Relaxed structures from a DFT study of Pt on Cd's site in CdS (F-43m)

They can include metastable forms and reference structures, such as a clean host or a free molecule. Learned potentials proposed many of the starting structures, and made any amorphous part.

A periodic cell (Cd26PtS27, charge -2), relaxed in HSE06:
54
Lattice="-8.8163 0 8.8163 0 8.8163 8.8163 -8.8163 8.8163 0" pbc="T T T"
Cd -2.752 2.844 0.116
Cd -0.1 2.861 2.783
Cd -5.918 8.734 2.922
S -4.412 4.409 4.414
S -7.387 7.292 4.4
S -10.32 10.261 4.397
Cd -8.829 8.818 5.846
Cd -8.749 2.894 5.932
Cd -5.878 5.904 5.875
Cd -2.946 8.716 5.893
Cd -11.741 11.761 5.875
S -7.324 4.46 7.336
S -10.302 7.326 7.32
S -7.336 10.246 7.343
S -13.218 10.261 7.304
S -10.269 13.206 7.345
S -4.401 7.285 7.392
Cd -5.916 2.904 8.766
Cd -8.806 5.907 8.813
Cd -11.78 8.804 8.801
Cd -5.84 8.82 8.834
Cd -8.808 11.742 8.812
Pt -8.93 1.284 8.886
Cd -11.663 14.712 8.911
S -13.249 7.308 10.246
S -10.209 16.221 10.217
S -10.312 4.543 10.328
S -7.311 7.327 10.31
S -10.276 10.239 10.283
S -4.388 10.258 10.329
S -13.204 13.17 10.266
S -7.34 13.206 10.273
S -16.042 10.338 10.367
Cd -5.873 11.758 11.74
Cd -8.911 14.707 11.67
Cd -11.704 17.519 11.71
Cd -11.792 5.948 11.787
Cd -8.797 8.805 11.786
Cd -11.766 11.715 11.776
Cd -14.687 14.603 11.772
S -10.242 7.3 13.247
S -13.228 10.189 13.215
S -7.293 10.257 13.223
S -16.191 13.129 13.195
S -10.252 13.164 13.216
S -13.209 16.092 13.223
Cd -14.659 11.74 14.674
Cd -11.765 14.593 14.695
Cd -17.511 14.685 14.735
Cd -14.722 17.523 14.728
S -10.401 10.338 15.997
S -13.176 13.121 16.212
S -16.187 16.174 16.195
Cd -14.728 14.679 17.51

A periodic cell (Cd26PtS27, charge +4), relaxed in HSE06:
54
Lattice="-8.8163 0 8.8163 0 8.8163 8.8163 -8.8163 8.8163 0" pbc="T T T"
Cd -3.038 3.042 0.144
Cd -5.778 5.789 0.105
Cd -5.875 2.98 2.932
Cd -2.951 5.891 2.94
Cd -3.032 0.127 3.039
Cd -0.142 3.035 3.038
Cd -8.704 5.789 3.041
Cd -5.776 8.681 3.044
S -4.407 4.416 4.409
S -7.37 7.363 4.434
S -10.278 10.27 4.446
Cd -5.78 0.127 5.776
Cd -8.67 3.032 5.78
Cd -0.113 5.794 5.778
Cd -3.047 8.674 5.765
Cd -2.943 2.979 5.884
Cd -11.724 5.895 5.904
Cd -5.868 5.89 5.873
Cd -8.817 8.824 5.945
Cd -5.9 11.73 5.899
S -10.287 7.342 7.348
S -7.36 4.43 7.363
S -4.426 7.363 7.374
S -13.199 10.268 7.356
S -7.347 10.288 7.353
S -10.26 13.226 7.372
Cd -5.781 3.037 8.68
Cd -3.036 5.791 8.712
Cd -8.815 5.942 8.816
Cd -11.696 8.824 8.814
Cd -5.937 8.826 8.818
Cd -8.816 11.713 8.816
Pt -8.81 17.573 8.821
S -16.373 10.094 10.074
S -10.14 16.349 10.133
S -10.269 4.432 10.273
S -7.343 7.342 10.287
S -13.208 7.365 10.259
S -10.284 10.287 10.28
S -4.432 10.268 10.28
S -13.229 13.209 10.31
S -7.37 13.226 10.26
Cd -5.907 5.897 11.729
Cd -8.814 8.826 11.687
Cd -11.732 11.729 11.734
S -10.261 7.363 13.197
S -13.225 10.305 13.225
S -7.35 10.268 13.189
S -16.146 13.21 13.221
S -10.302 13.204 13.233
S -13.221 16.134 13.225
S -13.217 13.208 16.14
S -16.31 16.348 16.312
S -10.069 10.083 16.383

A periodic cell (Cd26PtS27, charge +2, net moment 2 μB), relaxed in HSE06:
54
Lattice="-8.8163 0 8.8163 0 8.8163 8.8163 -8.8163 8.8163 0" pbc="T T T"
Cd -5.901 2.999 2.915
Cd -2.923 5.823 2.925
Cd -3.016 0.134 3.017
Cd -8.788 5.913 2.963
Cd -5.801 8.706 3.015
Cd -8.852 11.738 2.973
S -4.405 4.395 4.411
S -7.349 7.335 4.451
S -10.273 10.287 4.457
Cd -5.8 0.133 5.799
Cd -3.012 8.712 5.803
Cd -2.913 2.996 5.904
Cd -5.891 5.823 5.895
Cd -11.745 5.886 5.888
Cd -8.813 8.813 5.928
Cd -5.893 11.758 5.892
S -7.367 4.342 7.367
S -10.277 7.318 7.356
S -4.445 7.338 7.352
S -13.177 10.287 7.358
S -7.353 10.3 7.356
S -10.258 13.286 7.373
Cd -14.671 5.913 8.845
Cd -8.817 5.862 8.816
Cd -2.961 5.913 8.786
Cd -11.707 8.812 8.819
Cd -5.923 8.815 8.814
Cd -14.662 11.736 8.78
Cd -8.815 11.768 8.817
Pt -8.814 17.622 8.818
Cd -2.974 11.74 8.85
S -16.244 10.033 10.202
S -10.215 16.407 10.218
S -10.264 4.343 10.267
S -13.182 7.335 10.284
S -7.355 7.32 10.276
S -10.278 10.3 10.277
S -4.453 10.289 10.277
S -13.223 13.224 10.276
S -7.371 13.287 10.262
Cd -5.889 5.888 11.742
Cd -8.818 8.816 11.705
Cd -11.741 11.758 11.737
S -10.28 7.339 13.186
S -13.224 10.301 13.224
S -7.356 10.289 13.179
S -16.17 13.225 13.226
S -10.281 13.224 13.221
S -13.224 16.157 13.224
Cd -8.846 5.913 14.67
Cd -8.784 11.74 14.658
S -10.204 10.043 16.249
S -13.227 13.225 16.17
S -16.228 16.406 16.236

A periodic cell (Cd26PtS27, charge +1, net moment 1 μB), relaxed in HSE06:
54
Lattice="-8.8163 0 8.8163 0 8.8163 8.8163 -8.8163 8.8163 0" pbc="T T T"
Cd -2.89 5.757 2.893
Cd -8.81 5.987 2.911
Cd -2.973 0.11 2.974
Cd -8.779 11.683 2.965
Cd -5.762 8.671 3.056
S -4.405 4.38 4.41
S -7.334 7.301 4.484
S -10.269 10.285 4.464
Cd -5.844 0.109 5.841
Cd -3.049 8.683 5.766
Cd -5.921 5.757 5.928
Cd -11.752 5.886 5.881
Cd -8.806 8.807 5.923
Cd -11.721 11.813 5.914
Cd -5.894 11.78 5.893
S -4.476 7.307 7.336
S -7.388 4.264 7.389
S -10.269 7.308 7.363
S -13.172 10.285 7.364
S -7.353 10.304 7.357
S -10.256 13.301 7.375
Pt -8.814 0.264 8.82
Cd -8.816 5.827 8.816
Cd -14.725 5.988 8.822
Cd -2.909 5.986 8.808
Cd -11.712 8.806 8.825
Cd -5.918 8.808 8.808
Cd -2.963 11.686 8.776
Cd -8.814 11.786 8.817
Cd -14.673 11.68 8.855
S -10.242 4.264 10.245
S -10.166 16.463 10.167
S -13.151 7.302 10.298
S -7.361 7.311 10.27
S -16.122 9.993 10.329
S -10.277 10.304 10.277
S -4.458 10.288 10.271
S -13.204 13.251 10.264
S -7.372 13.303 10.261
Cd -5.882 5.886 11.749
Cd -8.824 8.809 11.71
Cd -11.741 11.779 11.736
Cd -5.91 11.815 11.72
S -10.295 7.307 13.154
S -13.226 10.313 13.224
S -7.361 10.287 13.171
S -16.181 13.252 13.246
S -10.27 13.253 13.201
S -13.224 16.179 13.224
Cd -8.825 5.986 14.721
Cd -8.855 11.687 14.664
S -10.322 10.006 16.124
S -13.247 13.252 16.182
S -16.282 16.464 16.283

A periodic cell (Cd26PtS27, charge +4), relaxed in DD-RSH-CAM:
54
Lattice="-8.8163 0 8.8163 0 8.8163 8.8163 -8.8163 8.8163 0" pbc="T T T"
Cd -3.042 3.046 0.149
Cd -5.774 5.786 0.109
Cd -5.875 2.982 2.93
Cd -2.953 5.891 2.941
Cd -3.038 0.135 3.045
Cd -0.149 3.039 3.043
Cd -8.7 5.786 3.046
Cd -5.774 8.677 3.047
S -4.407 4.415 4.409
S -7.37 7.363 4.436
S -10.278 10.27 4.449
Cd -5.774 0.135 5.77
Cd -8.664 3.036 5.776
Cd -0.118 5.79 5.773
Cd -3.05 8.671 5.763
Cd -2.942 2.982 5.886
Cd -11.723 5.892 5.906
Cd -5.866 5.889 5.873
Cd -8.815 8.823 5.947
Cd -5.899 11.729 5.898
S -10.288 7.342 7.348
S -7.36 4.432 7.363
S -4.426 7.364 7.374
S -13.197 10.267 7.356
S -7.347 10.29 7.353
S -10.26 13.228 7.374
Cd -5.777 3.041 8.674
Cd -3.041 5.788 8.708
Cd -8.815 5.943 8.816
Cd -11.694 8.823 8.815
Cd -5.938 8.825 8.817
Cd -8.816 11.712 8.816
Pt -8.81 17.566 8.822
S -16.383 10.083 10.065
S -10.135 16.356 10.129
S -10.269 4.434 10.273
S -7.342 7.343 10.287
S -13.207 7.366 10.259
S -10.284 10.289 10.28
S -4.434 10.267 10.279
S -13.23 13.208 10.311
S -7.371 13.228 10.259
Cd -5.908 5.895 11.728
Cd -8.816 8.825 11.685
Cd -11.733 11.728 11.735
S -10.262 7.364 13.195
S -13.226 10.305 13.224
S -7.35 10.268 13.186
S -16.145 13.209 13.22
S -10.303 13.204 13.233
S -13.221 16.132 13.225
S -13.216 13.207 16.139
S -16.316 16.356 16.316
S -10.059 10.071 16.392

A periodic cell (Cd26PtS27, charge +3, net moment 1 μB), relaxed in DD-RSH-CAM:
54
Lattice="-8.8163 0 8.8163 0 8.8163 8.8163 -8.8163 8.8163 0" pbc="T T T"
Cd -3.013 2.98 0.061
Cd -5.829 5.864 0.082
Cd -5.887 2.974 2.924
Cd -2.924 5.827 2.923
Cd -3.01 0.142 3.014
Cd -0.07 2.981 3.02
Cd -8.728 5.861 2.995
Cd -5.776 8.685 3.044
S -4.406 4.394 4.41
S -7.345 7.341 4.46
S -10.266 10.273 4.453
Cd -5.806 0.141 5.802
Cd -8.75 2.983 5.795
Cd -0.088 5.859 5.821
Cd -3.038 8.693 5.774
Cd -2.928 2.973 5.894
Cd -5.888 5.827 5.897
Cd -11.739 5.9 5.893
Cd -8.809 8.812 5.94
Cd -5.896 11.747 5.897
S -7.374 4.355 7.375
S -10.277 7.326 7.356
S -4.446 7.346 7.351
S -13.187 10.271 7.368
S -7.35 10.296 7.354
S -10.263 13.244 7.37
Cd -2.988 5.862 8.734
Pt -8.816 0.074 8.818
Cd -5.805 2.975 8.752
Cd -8.816 5.888 8.816
Cd -11.696 8.811 8.822
Cd -5.935 8.813 8.811
Cd -8.815 11.739 8.817
S -10.103 16.392 10.117
S -16.254 10.03 10.205
S -10.257 4.355 10.258
S -13.181 7.342 10.285
S -7.353 7.328 10.277
S -10.281 10.296 10.279
S -4.441 10.274 10.266
S -13.213 13.236 10.294
S -7.366 13.245 10.266
Cd -5.894 5.901 11.738
Cd -8.822 8.813 11.692
Cd -11.736 11.746 11.734
S -10.283 7.345 13.179
S -13.226 10.309 13.223
S -7.365 10.275 13.184
S -16.152 13.237 13.238
S -10.297 13.239 13.209
S -13.224 16.166 13.224
S -10.194 10.041 16.245
S -13.238 13.24 16.154
S -16.341 16.393 16.337

A periodic cell (Cd26PtS27, charge +2), relaxed in DD-RSH-CAM:
54
Lattice="-8.8163 0 8.8163 0 8.8163 8.8163 -8.8163 8.8163 0" pbc="T T T"
Cd -5.891 5.944 0.059
Cd -2.908 5.771 2.903
Cd -8.749 5.938 2.939
Cd -2.961 0.129 2.967
Cd -8.813 11.733 2.989
Cd -5.75 8.669 3.074
S -4.405 4.372 4.411
S -7.33 7.31 4.486
S -10.258 10.274 4.455
Cd -3.061 8.684 5.747
Cd -5.855 0.128 5.849
Cd -5.903 5.769 5.919
Cd -11.748 5.898 5.885
Cd -0.069 5.938 5.877
Cd -8.802 8.802 5.932
Cd -11.737 11.786 5.904
Cd -5.899 11.771 5.899
S -4.465 7.32 7.335
S -7.384 4.291 7.387
S -10.273 7.315 7.361
S -13.189 10.271 7.376
S -7.349 10.298 7.354
S -10.262 13.26 7.371
Pt -8.816 0.275 8.82
Cd -8.816 5.852 8.816
Cd -2.928 5.942 8.755
Cd -11.706 8.801 8.829
Cd -5.923 8.804 8.803
Cd -14.657 11.724 8.829
Cd -2.981 11.731 8.802
Cd -8.814 11.756 8.817
S -10.056 16.459 10.075
S -10.246 4.292 10.247
S -13.162 7.314 10.299
S -7.357 7.318 10.271
S -16.139 9.972 10.325
S -10.281 10.298 10.279
S -4.441 10.275 10.259
S -13.198 13.262 10.271
S -7.366 13.261 10.266
Cd -5.886 5.899 11.744
Cd -8.828 8.804 11.701
Cd -11.737 11.77 11.73
Cd -5.893 11.788 11.732
S -10.3 7.317 13.153
S -13.227 10.329 13.223
S -7.372 10.276 13.181
S -10.278 13.264 13.193
S -13.224 16.199 13.223
S -16.173 13.264 13.252
Cd -8.822 11.738 14.64
S -10.305 9.985 16.127
S -13.254 13.265 16.175
S -16.392 16.461 16.377

A periodic cell (Cd26PtS27, charge +1, net moment 3 μB), relaxed in DD-RSH-CAM:
54
Lattice="-8.8163 0 8.8163 0 8.8163 8.8163 -8.8163 8.8163 0" pbc="T T T"
Cd -2.937 2.945 0.038
Cd -5.864 5.875 0.033
Cd -2.947 0.041 2.946
Cd -0.037 2.944 2.937
Cd -5.875 2.954 2.942
Cd -2.945 5.889 2.946
Cd -5.876 8.796 2.939
Cd -8.787 5.875 2.951
S -4.407 4.41 4.409
S -7.351 7.354 4.412
S -10.283 10.28 4.415
Cd -5.87 0.041 5.87
Cd -8.78 2.944 5.881
Cd -2.942 2.953 5.873
Cd -11.75 5.883 5.883
Cd -5.872 5.889 5.87
Cd -0.031 5.875 5.865
Cd -8.817 8.823 5.894
Cd -2.939 8.795 5.878
Cd -5.88 11.754 5.88
S -7.346 4.417 7.348
S -10.286 7.342 7.346
S -13.215 10.281 7.348
S -7.346 10.287 7.348
S -4.413 7.354 7.352
S -10.281 13.222 7.351
Cd -5.877 2.944 8.777
Cd -8.815 5.895 8.816
Cd -2.952 5.874 8.783
Cd -11.738 8.823 8.814
Cd -5.894 8.823 8.818
Cd -8.817 11.752 8.816
Pt -8.814 17.607 8.818
S -16.258 10.188 10.189
S -10.202 16.242 10.201
S -10.283 4.418 10.287
S -7.344 7.342 10.289
S -13.218 7.354 10.282
S -10.285 10.287 10.286
S -4.415 10.282 10.284
S -13.228 13.215 10.278
S -7.351 13.222 10.282
Cd -5.882 5.883 11.75
Cd -8.815 8.823 11.739
Cd -11.752 11.754 11.752
S -10.28 7.354 13.221
S -13.222 10.277 13.226
S -7.348 10.281 13.219
S -16.17 13.215 13.22
S -10.278 13.214 13.231
S -13.223 16.165 13.225
S -13.218 13.215 16.172
S -16.245 16.242 16.248
S -10.187 10.185 16.264

A periodic cell (Cd26PtS27, net moment 2 μB), relaxed in DD-RSH-CAM:
54
Lattice="-8.8163 0 8.8163 0 8.8163 8.8163 -8.8163 8.8163 0" pbc="T T T"
Cd -2.909 0.018 2.911
Cd -2.91 5.801 2.913
Cd -8.814 5.954 2.889
Cd -5.815 8.743 3.002
Cd -8.772 11.715 2.95
S -4.405 4.376 4.411
S -7.334 7.309 4.449
S -10.273 10.273 4.423
Cd -3 8.751 5.814
Cd -5.906 0.018 5.905
Cd -5.902 5.801 5.908
Cd -11.761 5.893 5.872
Cd -8.808 8.809 5.89
Cd -11.743 11.757 5.891
S -4.441 7.312 7.338
S -7.344 10.288 7.347
S -7.371 4.319 7.372
S -10.276 7.328 7.357
S -13.212 10.273 7.36
S -10.277 13.236 7.355
Pt -8.816 0.26 8.817
Cd -8.816 5.848 8.816
Cd -14.746 5.955 8.817
Cd -2.885 5.954 8.815
Cd -11.744 8.809 8.825
Cd -5.886 8.81 8.808
Cd -2.95 11.718 8.768
Cd -8.814 11.765 8.818
Cd -14.686 11.714 8.862
S -10.163 16.324 10.168
S -10.26 4.319 10.262
S -13.186 7.309 10.298
S -7.355 7.329 10.276
S -16.115 10.154 10.337
S -10.286 10.288 10.287
S -4.417 10.275 10.275
S -7.35 13.236 10.283
S -13.202 13.26 10.27
Cd -8.824 8.81 11.744
Cd -11.75 11.784 11.745
Cd -5.886 11.757 11.744
Cd -5.873 5.892 11.759
S -10.294 7.312 13.189
S -13.226 10.311 13.223
S -7.358 10.275 13.213
S -16.177 13.26 13.247
S -10.274 13.261 13.199
S -13.224 16.191 13.224
Cd -8.818 5.954 14.746
Cd -8.863 11.721 14.678
Cd -14.702 11.784 14.7
S -10.333 10.163 16.111
S -13.249 13.261 16.177
S -16.283 16.325 16.285

A periodic cell (Cd26PtS27, charge -1, net moment 1 μB), relaxed in DD-RSH-CAM:
54
Lattice="-8.8163 0 8.8163 0 8.8163 8.8163 -8.8163 8.8163 0" pbc="T T T"
Cd -8.831 6.006 2.826
Cd -2.901 0.017 2.902
Cd -2.932 5.833 2.936
Cd -8.829 11.705 2.937
Cd -5.827 8.717 2.973
S -4.421 4.383 4.425
S -7.342 7.302 4.449
S -10.306 10.285 4.453
Cd -2.966 8.722 5.831
Cd -5.92 5.799 5.924
Cd -8.811 8.819 5.877
Cd -11.762 11.77 5.928
S -10.27 7.314 7.338
S -4.443 7.304 7.345
S -13.223 10.249 7.349
S -7.332 10.286 7.335
S -10.264 13.246 7.349
S -7.377 4.308 7.383
Cd -8.817 5.848 8.819
Cd -11.75 8.791 8.812
Cd -5.875 8.82 8.812
Cd -2.928 11.702 8.828
Cd -8.805 11.773 8.808
Cd -11.64 14.821 8.831
Cd -14.7 11.676 8.87
Pt -9.071 0.727 9.079
S -13.161 13.24 10.229
S -10.156 16.416 10.158
S -10.281 4.372 10.286
S -13.198 7.284 10.271
S -7.333 7.316 10.273
S -10.263 10.259 10.268
S -4.446 10.286 10.307
S -7.345 13.248 10.268
S -16.11 10.22 10.417
Cd -11.729 11.768 11.728
Cd -14.657 14.663 11.733
Cd -8.809 8.792 11.753
Cd -5.923 11.771 11.76
S -10.265 7.285 13.203
S -7.341 10.249 13.225
S -13.187 10.257 13.191
S -16.136 13.198 13.198
S -10.228 13.24 13.162
S -13.178 16.141 13.182
Cd -14.658 11.747 14.661
Cd -8.863 11.68 14.696
Cd -17.527 14.722 14.719
Cd -11.732 14.662 14.658
Cd -14.702 17.546 14.705
S -10.403 10.222 16.111
S -13.192 13.196 16.141
S -16.171 16.193 16.175
Cd -14.716 14.721 17.529

A periodic cell (Cd26PtS27, charge -2), relaxed in DD-RSH-CAM:
54
Lattice="-8.8163 0 8.8163 0 8.8163 8.8163 -8.8163 8.8163 0" pbc="T T T"
Cd -2.757 2.847 0.109
Cd -0.093 2.864 2.788
Cd -5.92 8.732 2.92
Cd -2.975 5.946 2.97
S -4.412 4.41 4.414
S -7.388 7.292 4.401
S -10.321 10.262 4.396
Cd -8.83 8.818 5.846
Cd -8.751 2.892 5.934
Cd -5.878 5.902 5.875
Cd -2.944 8.714 5.895
Cd -11.742 11.759 5.875
S -7.324 4.463 7.336
S -10.302 7.327 7.32
S -7.336 10.246 7.343
S -13.218 10.262 7.304
S -10.27 13.205 7.345
S -4.403 7.285 7.393
Cd -5.919 2.902 8.767
Cd -8.806 5.906 8.813
Cd -11.78 8.804 8.8
Cd -5.839 8.82 8.835
Cd -8.808 11.742 8.812
Pt -8.911 1.294 8.867
Cd -11.664 14.711 8.908
S -13.249 7.309 10.246
S -10.209 16.218 10.216
S -10.313 4.541 10.328
S -7.311 7.329 10.31
S -10.276 10.24 10.283
S -4.387 10.26 10.329
S -13.204 13.17 10.264
S -7.339 13.206 10.274
S -16.043 10.337 10.37
Cd -5.872 11.757 11.741
Cd -8.908 14.706 11.671
Cd -11.703 17.517 11.709
Cd -8.797 8.804 11.786
Cd -11.766 11.714 11.776
Cd -14.686 14.603 11.771
S -10.242 7.3 13.246
S -13.228 10.188 13.215
S -7.293 10.258 13.223
S -16.192 13.131 13.197
S -10.251 13.164 13.217
S -13.21 16.093 13.224
Cd -14.658 11.737 14.674
Cd -11.763 14.593 14.696
Cd -17.515 14.686 14.737
Cd -14.724 17.524 14.73
S -10.404 10.338 15.998
S -13.178 13.123 16.212
S -16.191 16.175 16.198
Cd -14.73 14.68 17.515

A periodic cell (Cd26PtS27, charge +2, net moment 2 μB), relaxed in DD-RSH-CAM:
54
Lattice="-8.8163 0 8.8163 0 8.8163 8.8163 -8.8163 8.8163 0" pbc="T T T"
Cd -5.902 2.999 2.914
Cd -2.922 5.822 2.924
Cd -3.017 0.138 3.018
Cd -8.787 5.913 2.963
Cd -5.8 8.702 3.016
Cd -8.853 11.736 2.972
S -4.405 4.395 4.411
S -7.349 7.335 4.452
S -10.272 10.288 4.458
Cd -5.799 0.137 5.798
Cd -3.013 8.709 5.802
Cd -2.913 2.996 5.905
Cd -5.891 5.822 5.896
Cd -11.745 5.885 5.888
Cd -8.813 8.813 5.928
Cd -5.893 11.759 5.892
S -7.368 4.341 7.368
S -10.277 7.318 7.356
S -4.446 7.338 7.352
S -13.176 10.287 7.359
S -7.353 10.301 7.356
S -10.257 13.288 7.374
Cd -14.671 5.913 8.847
Cd -8.816 5.862 8.816
Cd -2.96 5.914 8.785
Cd -11.707 8.812 8.819
Cd -5.924 8.815 8.814
Cd -14.663 11.734 8.779
Cd -8.815 11.767 8.817
Pt -8.814 17.624 8.818
Cd -2.973 11.738 8.851
S -16.248 10.023 10.199
S -10.21 16.415 10.214
S -10.263 4.342 10.266
S -13.181 7.335 10.284
S -7.354 7.32 10.276
S -10.278 10.3 10.277
S -4.455 10.29 10.276
S -13.223 13.224 10.274
S -7.372 13.288 10.262
Cd -5.889 5.887 11.742
Cd -8.818 8.816 11.705
Cd -11.741 11.759 11.737
S -10.28 7.339 13.184
S -13.224 10.301 13.224
S -7.357 10.29 13.178
S -16.171 13.225 13.226
S -10.279 13.224 13.221
S -13.224 16.158 13.224
Cd -8.847 5.914 14.67
Cd -8.784 11.738 14.659
S -13.227 13.225 16.172
S -16.232 16.414 16.241
S -10.201 10.035 16.251

A periodic cell (Cd26PtS27, charge +1, net moment 1 μB), relaxed in DD-RSH-CAM:
54
Lattice="-8.8163 0 8.8163 0 8.8163 8.8163 -8.8163 8.8163 0" pbc="T T T"
Cd -2.889 5.754 2.892
Cd -8.81 5.99 2.907
Cd -2.97 0.11 2.972
Cd -8.776 11.679 2.964
Cd -5.755 8.661 3.063
S -4.405 4.381 4.41
S -7.336 7.299 4.487
S -10.268 10.286 4.464
Cd -5.846 0.109 5.844
Cd -3.056 8.674 5.758
Cd -5.922 5.754 5.929
Cd -11.752 5.886 5.881
Cd -8.807 8.807 5.923
Cd -11.72 11.813 5.915
Cd -5.895 11.782 5.894
S -4.478 7.305 7.338
S -7.39 4.259 7.391
S -10.269 7.308 7.363
S -13.172 10.286 7.364
S -7.353 10.304 7.357
S -10.256 13.303 7.376
Pt -8.814 0.287 8.82
Cd -8.816 5.826 8.816
Cd -14.729 5.99 8.822
Cd -2.905 5.989 8.809
Cd -11.712 8.806 8.824
Cd -5.918 8.809 8.809
Cd -2.962 11.682 8.772
Cd -8.814 11.785 8.817
Cd -14.674 11.676 8.858
S -10.24 4.259 10.244
S -10.157 16.476 10.158
S -13.149 7.3 10.296
S -7.361 7.311 10.27
S -16.114 9.981 10.337
S -10.277 10.304 10.277
S -4.458 10.289 10.271
S -13.203 13.253 10.262
S -7.373 13.304 10.26
Cd -5.882 5.886 11.749
Cd -8.824 8.809 11.71
Cd -11.74 11.781 11.735
Cd -5.911 11.815 11.72
S -10.294 7.305 13.152
S -13.226 10.318 13.223
S -7.361 10.289 13.171
S -16.184 13.254 13.247
S -10.267 13.255 13.2
S -13.224 16.181 13.224
Cd -8.824 5.989 14.725
Cd -8.859 11.683 14.665
S -10.331 9.993 16.116
S -13.248 13.255 16.185
S -16.292 16.476 16.293

A periodic cell (Cd26PtS27, net moment 2 μB), relaxed in HSE06:
54
Lattice="-8.8163 0 8.8163 0 8.8163 8.8163 -8.8163 8.8163 0" pbc="T T T"
Cd -5.902 3.021 2.91
Cd -8.86 5.92 2.949
Cd -5.908 8.809 2.906
Cd -8.816 11.685 2.885
Cd -3.005 0.074 3.001
S -4.405 4.436 4.406
S -7.357 7.353 4.419
S -10.293 10.314 4.442
Cd -5.813 0.08 5.814
Cd -2.91 3.021 5.899
Cd -5.889 5.882 5.886
Cd -8.824 8.829 5.887
Cd -2.907 8.809 5.909
S -10.285 7.337 7.345
S -13.183 10.318 7.338
S -7.351 4.39 7.351
S -4.42 7.353 7.358
S -7.356 10.298 7.355
S -10.261 13.303 7.371
Cd -14.685 5.926 8.774
Cd -8.815 5.874 8.814
Cd -11.741 8.83 8.808
Cd -5.891 8.829 8.822
Cd -14.745 11.686 8.813
Cd -2.885 11.685 8.815
Cd -8.816 11.789 8.815
Pt -8.818 17.363 8.819
Cd -2.951 5.921 8.859
S -16.292 10.12 10.153
S -10.277 4.389 10.278
S -7.345 7.337 10.286
S -13.209 7.355 10.274
S -10.276 10.3 10.277
S -4.444 10.315 10.292
S -13.247 13.183 10.271
S -7.37 13.303 10.261
S -10.333 16.277 10.335
Cd -11.741 5.882 11.741
Cd -8.809 8.83 11.742
Cd -14.705 14.668 11.747
Cd -11.761 11.748 11.762
S -10.273 7.355 13.212
S -13.224 10.255 13.225
S -7.337 10.317 13.186
S -16.179 13.185 13.204
S -10.27 13.184 13.247
S -13.225 16.123 13.226
Cd -8.775 5.925 14.686
Cd -14.689 11.748 14.688
Cd -8.816 11.685 14.746
Cd -11.747 14.667 14.703
S -16.118 16.286 16.116
S -13.203 13.184 16.181
S -10.15 10.118 16.295

A periodic cell (Cd26PtS27, net moment 2 μB), relaxed in DD-RSH-CAM:
54
Lattice="-8.8163 0 8.8163 0 8.8163 8.8163 -8.8163 8.8163 0" pbc="T T T"
Cd -5.904 3.023 2.91
Cd -5.912 8.81 2.903
Cd -8.812 11.685 2.882
Cd -3.006 0.077 3.003
Cd -8.863 5.919 2.951
S -4.405 4.436 4.406
S -7.359 7.353 4.419
S -10.291 10.318 4.44
Cd -5.81 0.082 5.811
Cd -2.91 3.023 5.901
Cd -5.891 5.881 5.888
Cd -8.825 8.83 5.888
Cd -2.904 8.81 5.912
S -10.284 7.335 7.346
S -13.187 10.322 7.34
S -7.352 4.385 7.352
S -4.421 7.353 7.359
S -7.355 10.3 7.355
S -10.261 13.306 7.371
Cd -14.683 5.923 8.769
Cd -8.815 5.871 8.814
Cd -11.741 8.831 8.806
Cd -5.891 8.83 8.823
Cd -14.748 11.686 8.818
Cd -2.883 11.684 8.811
Cd -8.816 11.792 8.815
Pt -8.818 17.364 8.817
Cd -2.952 5.921 8.862
S -16.295 10.121 10.15
S -10.276 4.385 10.277
S -7.346 7.335 10.286
S -13.209 7.354 10.273
S -10.276 10.302 10.278
S -4.442 10.319 10.291
S -13.246 13.183 10.27
S -7.369 13.307 10.261
S -10.341 16.272 10.344
Cd -11.739 5.883 11.74
Cd -8.807 8.831 11.742
Cd -14.704 14.667 11.747
Cd -11.763 11.747 11.763
S -10.271 7.354 13.212
S -13.224 10.247 13.226
S -7.339 10.321 13.189
S -16.18 13.184 13.205
S -10.27 13.183 13.246
S -13.225 16.12 13.225
Cd -8.771 5.923 14.683
Cd -14.687 11.748 14.686
Cd -8.82 11.686 14.747
Cd -11.748 14.667 14.702
S -16.108 16.28 16.108
S -13.203 13.183 16.181
S -10.148 10.12 16.296
